Simulation summary

| crystal | space group | functional | remark | result | measured |
|---|---|---|---|---|---|
| BaCrMoTe4 | #51 | DFT-r2SCAN | the magnetic order is undecided | maximum local magnetic moment 3.33 μ_B; saturation magnetization 0.29 T; min(E_non-FM) − E_FM 0.0 meV per magnetic atom | - |
| Ti3V10O16 | #223 | r²SCAN+U | - | maximum local magnetic moment 2.05 μ_B; saturation magnetization 0.00 T | - |
| LiGdHfO4 | P21/m | DFT-r2SCAN | - | maximum local magnetic moment 6.85 μ_B; saturation magnetization 0.00 T; min(E_non-FM) − E_FM -2 meV per magnetic atom | - |
| PmUSn3 | #65 | DFT-r2SCAN | 4f moments left out | maximum local magnetic moment 2.78 μ_B; saturation magnetization 0.00 T; Fermi-level spin polarization magnitude 0.00 % | - |
| FeF4 | #109 | DFT-HSE06 | - | maximum local magnetic moment 3.13 μ_B; saturation magnetization 0.00 T; min(E_non-FM) − E_FM -9 meV per magnetic atom | - |
| ErNi2ScO5 | #36 | r²SCAN+U | 4f moments left out | maximum local magnetic moment 1.67 μ_B; saturation magnetization 0.00 T; min(E_non-FM) − E_FM -40.1 meV per magnetic atom | - |
| RuRe2O6 | #150 | DFT-r2SCAN | - | maximum local magnetic moment 0.15 μ_B; saturation magnetization 0.03 T; Fermi-level spin polarization magnitude 65 %; min(E_non-FM) − E_FM 5 meV per magnetic atom | - |
| Mn2IrCuSb2 | #122 | DFT-r2SCAN | - | maximum local magnetic moment 4.01 μ_B; saturation magnetization 0.84 T; Fermi-level spin polarization magnitude 59 %; min(E_non-FM) − E_FM 104 meV per magnetic atom | - |
| LiMnP | #166 | r²SCANh | - | maximum local magnetic moment 4.11 μ_B; saturation magnetization 0.00 T; min(E_non-FM) − E_FM -297 meV per magnetic atom | - |
| LuFeSi | #62 | DFT-r2SCAN | - | maximum local magnetic moment 2.56 μ_B; saturation magnetization 0.00 T; Fermi-level spin polarization magnitude 0.00 %; min(E_non-FM) − E_FM -42.6 meV per magnetic atom | - |
| CrSn2O6 | #31 | r²SCAN+U+rVV10 | the magnetic order is undecided | maximum local magnetic moment 2.01 μ_B; saturation magnetization 0.23 T; Fermi-level spin polarization magnitude 100 %; min(E_non-FM) − E_FM 0.0 meV per magnetic atom | - |
| Ba2NiPdO5 | #65 | r²SCAN+U | - | maximum local magnetic moment 1.44 μ_B; saturation magnetization 0.00 T; Fermi-level spin polarization magnitude 0.00 %; min(E_non-FM) − E_FM -49 meV per magnetic atom | - |
| Mn2C | #60 | DFT-r2SCAN | - | maximum local magnetic moment 2.56 μ_B; saturation magnetization 1.98 T; Fermi-level spin polarization magnitude 27 %; min(E_non-FM) − E_FM 10 meV per magnetic atom | - |
| GdCuCr4S8 | F-43m | DFT-r2SCAN | - | maximum local magnetic moment 6.98 μ_B; saturation magnetization 0.82 T; min(E_non-FM) − E_FM 12 meV per magnetic atom | - |
| Tm4ScOsTe4 | #8 | r²SCAN+rVV10 | 4f moments left out | maximum local magnetic moment 0.11 μ_B; saturation magnetization 0.04 T; Fermi-level spin polarization magnitude 38 % | - |
| Mg2Mn2SnSb | P4mm | DFT-r2SCAN | - | maximum local magnetic moment 3.86 μ_B; saturation magnetization 0.00 T; Fermi-level spin polarization magnitude 0.00 %; min(E_non-FM) − E_FM -25 meV per magnetic atom | - |
| Mn4Fe6O15 | C2/c | r²SCAN+U | - | maximum local magnetic moment 3.88 μ_B; saturation magnetization 0.00 T; min(E_non-FM) − E_FM -163 meV per magnetic atom | - |
| Co4Rh5Pt | #38 | DFT-r2SCAN | - | maximum local magnetic moment 2.23 μ_B; saturation magnetization 1.17 T; Fermi-level spin polarization magnitude 8 %; min(E_non-FM) − E_FM 74 meV per magnetic atom | - |
| SrMgFe4O8 | #193 | DFT-HSE06 | - | maximum local magnetic moment 3.67 μ_B; saturation magnetization 0.00 T; min(E_non-FM) − E_FM -326 meV per magnetic atom | - |
| ScZr4Ti3Fe16 | #160 | DFT-r2SCAN | - | maximum local magnetic moment 2.53 μ_B; saturation magnetization 0.94 T; Fermi-level spin polarization magnitude 2 % | - |
| Sc6MnNi | #38 | DFT-r2SCAN | - | maximum local magnetic moment 3.94 μ_B; min(E_non-FM) − E_FM -65 meV per magnetic atom | - |
| TiCu3Au2 | #2 | DFT-r2SCAN | - | maximum local magnetic moment 0.72 μ_B; saturation magnetization 0.00 T; Fermi-level spin polarization magnitude 0.00 %; min(E_non-FM) − E_FM -11 meV per magnetic atom | - |
| α-Mn2O3 | #61 | r²SCAN+U | - | maximum local magnetic moment 3.43 μ_B; saturation magnetization 1.76 T; min(E_non-FM) − E_FM 10 meV per magnetic atom | ordered moment 4.2 μB (for Mn, 2 K, neutron powder diffraction) |
| Sc4N | #10 | DFT-r2SCAN | the magnetic order is undecided | maximum local magnetic moment 0.46 μ_B; saturation magnetization 0.18 T; Fermi-level spin polarization magnitude 9 %; min(E_non-FM) − E_FM 0.0 meV per magnetic atom | - |